PBEsol run on monoclinic TiSi2O6 (space group C2) finished: minimum distance from Si to its nearest neighbors = 1.626 Å, longest Si bond length in the first coordination shell = 1.630 Å
PET-OMat-S (machine-learned potential) run on Bi2Sb4Se6Te3, two-dimensional (2D) nanosheet, in-plane εxx = εyy = -1.2% finished: strain energy Es = 1.923 meV atom⁻¹, average in-plane stress σ2D (+ tensile, − compressive) = -0.836 N/m
PET-MAD-S 1.6+D3(BJ) (machine-learned potential) run on monoclinic ScSbSeTe2 (space group Cm) (remark: without LO-TO splitting) finished: highest Γ-point phonon frequency = 232 cm^-1
PBE run on CdInAlO4, two-dimensional (2D) nanosheet (remark: doubtful: the gap is so narrow that the bands may be inverted) finished: effective mass of electrons = 0.20 m0
r²SCAN run on hexagonal molybdenum mononitride (space group P6_3/mmc), (0001)-plane biaxial strain: -0.8% finished: strain perpendicular to the (0001) plane = 0.465 %
LAK run on cubic cerium dioxide finished: volume per atom = 13.8 Å³ per atom [measured: volume 13.19 Å³/atom (295 K, diffraction)]
PBEsol run on tetragonal Hf2Ni (space group I4/mcm) finished: volumetric mass density = 13.33 g/cc, mean nearest-neighbour distance = 2.657 Å, length of lattice vector a = 6.349 Å, cell length c = 5.139 Å, avg. NN distance at the Hf site (15 neighbors) = 3.093 Å [measured: a = 6.405, c = 5.252 Å]
PBE run on tetragonal MnFe2PtNi8 (space group P4mm) finished: enthalpy of formation = -0.12 eV per atom
MACE-MPA-0 (machine-learned potential) run on YBiIn2O6 (space group P-3m1) finished: volume per atom = 15.1 Å³ per atom
PET-OMAD-S (machine-learned potential) run on monoclinic Ta5TiC3Si3 (space group Cm), (001)-plane biaxial strain: -2.25% finished: volume per atom = 13.4 Å³ per atom
PBE run on hexagonal Mn5Ga3 (space group P6_3/mcm) finished: electronic DOS in a window of about ±0.4 eV centered on the Fermi energy = 0.835 states/eV per atom, near-EF spin polarization = -3.03 %, maximum local spin moment = 3.033 μ_B
SevenNet-0 (machine-learned potential) run on monoclinic VTaSi4 (space group C2/m) (remark: without LO-TO splitting) finished: highest Γ-point phonon frequency = 333 cm^-1
PBEsol run on stannite-type CZTSe, (001)-plane biaxial strain: -1.6% finished: length of lattice vector a = 5.575 Å, cell length c = 11.56 Å, volumetric mass density = 5.797 g/cc, mean nearest-neighbour distance = 2.413 Å, minimum distance from Se to its nearest neighbors = 2.379 Å, longest Se bond length in the first coordination shell = 2.581 Å [measured: unstrained Cu2ZnSnSe4 (stannite, I-42m): a = 5.681, c = 11.34 Å (300 K), density 5.67 g/cm³ (298 K)]
r2SCAN+rVV10 run on D022 titanium trialuminide finished: volume per atom = 15.6 Å³ per atom
LDA+U run on CdO (space group Fm-3m) finished: volume per atom = 12.6 Å³ per atom [measured: volume 12.94 Å³/atom (diffraction)]
SCAN run on cubic indium(I) iodide (space group F-43m) finished: energy relative to the Cmcm phase = 199.1 meV atom⁻¹